First-principles data

Within revTPSS, InZr4SnN4 (space group Cm) is found to have a DOS near EF (about ±0.2 eV) of 0.326 states/eV per atom.
CoOF (space group P41212) (spins 90° spiral) was studied in r2SCAN, where its highest spin moment of any atom equals 1.871 μ_B and its energy referenced to the solution from a parallel initial spin alignment equals -57.09 meV per Co atom.
Within HSE06+D3(BJ), C8H10Sb2 (space group P21/c) is found to have an electron effective mass of 0.64 m_0.
Pb3CdS2SeTe (space group I4mm) (cell parameters taken from MgPb3S2SeTe) was studied in r2SCAN, where its mean distance to the closest neighbouring atom equals 2.813 Å and its d_avg (Cd site to first-shell neighbours) equals 2.634 Å.
Within MGGAC, AlInPAs (space group P3m1) is found to have a harmonic mean of the directional hole effective masses of 0.318 m_0.
GeSi2O6 (space group C222) ((001) plane strained biaxially by +0.8%) was studied in HSE06@PBE, where its calculated bandgap equals 6.63 eV.
Within r2SCAN+D3(BJ)-ATM, Y5N (space group R-3m) is found to have a volume per atom of 26.6 Å³ per atom.
IrMoTaV (space group F-43m) was studied in MS-B86bl, where its DOS near EF (about ±0.2 eV) equals 0.867 states/eV per atom and its Fermi-surface average of vF equals 3.236 10⁵ m/s.
Within PET-OMat-S (machine-learned potential), K2LaReN4 (space group I-4) (remark: doubtful: it relaxed to a cell whose proportions differ from the given one's by over 8%; without LO-TO splitting) is found to have a maximum zone-center phonon frequency (no LO-TO splitting) of 943 cm^-1.
Within r2SCAN+D3(BJ), KInBr3 (space group R3) (remark: doubtful: it includes the strain energy of another functional's geometry) is found to have an enthalpy of formation of -1.51 eV/atom.
C4H5ClN2O4 (space group P21/c) (at 6 GPa) was studied in r2SCAN+D3(BJ) (remark: doubtful), where its harmonic mean of the directional hole effective masses equals 4.754 m_0.
Within GW (G0W0 from r2SCAN), HfGeO4 (space group I41/a) is found to have a calculated bandgap of 6.61 eV.
Within PBEsol, Y2LaO4I (space group P4/mmm) is found to have an enthalpy of formation of -3.27 eV/atom.
C23H11F5O2S2 (space group P-1) (at 0.5 GPa) was studied in rVV10, where its calculated minimum direct band gap equals 1.550 eV.
ZrSc2Sr3O9 (space group P-3m1) was studied in MACE-MPA-0 (machine-learned potential), where its volume per atom equals 14.3 Å³ per atom.
Within HSE06, ZnCdMg2S4 (space group Cm) (Cm ordered phase) is found to have a ΔE vs. R3m order of -9.603 meV per atom.
Within HSE06, PbZr4SiN2 (space group P2/m) is found to have a wavenumber of the lowest-lying optical phonon at the Brillouin zone centre (negative if imaginary) of -51.60 cm^-1.
SnIn2ZnN4 (space group Pm) (cell parameters taken from ZnGa2SnN4) was studied in PBEsol, where its B0 equals 264 GPa.
Within N12, PtSrTeO6 (space group P312) (remark: doubtful) is found to have an electron effective mass of 2.35 m_0.
PbH3BrClF (space group Pnma) was studied in r2SCAN+rVV10, where its harmonic mean of the directional hole effective masses equals 2.514 m_0.
BaSiF6 (space group R-3) was studied in LDA, where its harmonic mean of the directional hole effective masses equals 2.460 m_0.
Within PET-OMat-S (machine-learned potential), Sn2PdCo (space group P-3m1) is found to have a B0 of 109 GPa.
Pt2Co9Fe (space group P3m1) was studied in PBEsol, where its net spin moment equals 1.51 μ_B/atom.
Within optB88-vdW, AlAg3La2 (space group Fmmm) is found to have a DOS near EF (about ±0.4 eV) of 0.835 states/eV per atom.
Within OFR2, In4BiTe3 (space group I4/mmm) (remark: doubtful: it includes the strain energy of another functional's geometry) is found to have an enthalpy of formation of -0.28 eV/atom.
Within PET-OMat-S (machine-learned potential), anticotunnite Mg2Si (-1.6% [001] uniaxial strain) is found to have a volume per atom of 19.6 Å³ per atom. In experiments on unstrained Mg2Si (Fm-3m), the volume is 21.34 Å³/atom (diffraction).
Within PBEsol, Hf2InC MAX phase (space group P63/mmc) is found to have a volume per atom of 17.2 Å³ per atom.
Within LDA, ZnMnZr2 (space group P4/mmm) (at 2.5 GPa) is found to have a calculated bandgap of 0.00 eV.
Within HSE06, SnNi2La2SiAs2 (space group P4mm) is found to have a DOS near EF (about ±0.2 eV) of 0.451 states/eV per atom.
Within PBEsol, In2MgSe2Te2 (space group C2) (remark: doubtful) is found to have an ε(0) of 11.4.
TcAg2F6 (space group P-3m1) (cell parameters taken from Na2TcF6) was studied in r2SCAN+rVV10 (remark: doubtful: the average over energy may be far from the value at the Fermi level itself, and can even change the other way), where its DOS near EF (about ±0.2 eV) equals 1.616 states/eV per atom.
CuV2 (space group Fmmm) ((001) plane strained biaxially by +2.4%) was studied in WC, where its Fermi-surface average of vF equals 3.197 10⁵ m/s, its ΔE vs. the undeformed cell equals 11.68 meV per atom and its average in-plane normal stress (+ tensile, − compressive) equals 5.784 GPa.